DFT results

PbSnO₂, two-dimensional structure; PBE0@PBE; computed electronic band gap 4.04 eV
Ga₅AlP₃As₃ (No. 25), +2% strain along the [001] axis, no transverse cell relaxation; PET-OMat-S (machine-learned potential); ΔE vs. the undeformed cell 2.983 meV per atom; uniaxial stress (+ tensile, − compressive) 2.131 GPa
MnFeNi2 (Pmmm), +0.75% biaxial strain in the (010) plane; PBEsol; density of states within about 0.4 eV of the Fermi energy 0.952 states/eV per atom; highest spin magnetic moment among all atomic sites 2.887 Bohr magnetons; ΔE vs. the undeformed cell 0.873 meV per atom; mean biaxial stress (tension positive) 1.765 GPa
Ga₅Sb₄As (No. 160); PBE; volume per atom 29.3 Å³ per atom
PbZnSSe (No. 156), +1.5% strain along the [11̄00] axis, no transverse cell relaxation; vdW-DF2; computed min. direct gap 0.333 eV
Cd4SSe2Te (P3m1), -0.5% biaxial strain in the (0001) plane; r²SCAN; ΔE vs. the undeformed cell 0.504 meV per atom; mean biaxial stress (tension positive) -0.412 GPa
WMoN2 (P3m1), +2% biaxial strain in the (10-10) plane, other dimensions held; revPBE; density of states within about 0.2 eV of the Fermi energy 0.737 states/eV per atom; ΔE vs. the undeformed cell 20.39 meV per atom; mean biaxial stress (tension positive) 12.67 GPa
InAlSb2 (Cm), -0.5% biaxial strain in the (100) plane; PET-OMat-S (machine-learned potential); volume per atom 26.0 Å³ per atom
MoSn₂Te₆ (No. 12); rev-vdW-DF2; formation energy per atom -0.09 eV/atom
Sr₂NbTiO₆ (No. 123); MACE-MPA-0 (machine-learned potential) (remark: without LO-TO splitting); highest Γ-point phonon frequency 562 1/cm
Ca₂ZrPbO₆ (No. 123); HSE06@PBE; computed min. direct gap 3.717 eV
A15 V₃Pb, -0.8% [111] uniaxial strain; PBE; volume per atom 15.8 Å³ per atom; vs measured: unstrained V3Pb (Pm-3n): volume = 15.04 Å³/atom (diffraction)